[TM] LaAgSeSO8 (No. 156), +2.4% biaxial strain parallel to (0001): calculated smallest direct gap = 3.071 eV
[DFT (r2SCAN)] lead zinc fluoride (Pb2ZnF6) (No. 139), using the Ba2ZnF6 cell parameters: median energy of the optical transitions = 8.275 eV
[DFT (r2SCAN)] magnesium scandium oxide (Mg3Sc2O6) (No. 160): volume = 12 Å³/atom
[r2SCAN+D3(BJ)] Pt3TiTeSe7 (No. 8), +1.6% biaxial strain in (001), no Poisson relaxation: density of states within about 0.4 eV of the Fermi level = 0.174 states/eV per atom, energy relative to the unstrained cell = 3.163 meV/atom, mean in-plane stress, positive in tension = 1.461 GPa
[r2SCAN+D3(BJ)] tin oxide (SnO) (No. 31), sheared by +6.75% between the [100] and [001] axes: calculated smallest direct gap = 2.362 eV; vs observed: unstrained SnO (P4/nmm): smallest direct gap 2.27 eV
[SevenNet-l3i5 (machine-learned potential)] Mg3Au2Zn intermetallic (No. 65), -2% strain applied along the [010] axis: volume = 18 Å³/atom
[rigid-ion Morse (force field)] barium zinc oxide (Ba4ZnO5) (No. 79) (remark: doubtful: it relaxed to a cell whose proportions differ from the given one's by over 8%): lowest optical phonon at the zone centre (negative if imaginary) = -108.3 cm⁻¹
[PET-OMat-S (machine-learned potential)] MnBGe (P21/m): volume = 11 Å³/atom
[rVV10+SOC] RuF2Cl2 (No. 65), using the RuF2Br2 cell parameters: calculated band gap = 0.7 eV
[DFT (r2SCAN)] Ga5NPAs3 (No. 8), at 6 GPa: volume = 18 Å³/atom
[DFT-PBEsol] Co6CuAg intermetallic (No. 25), at 2.5 GPa: net magnetic moment = 1.2 μB/atom
[DFT-PBEsol] thortveitite-type In2Si2O7, +2% [001] uniaxial strain, lateral dimensions fixed (remark: without LO-TO splitting): highest zone-center phonon frequency = 1111 cm-1; vs observed: unstrained In2Si2O7 (C2/m): highest zone-centre phonon 1175 cm⁻¹ (infrared spectroscopy)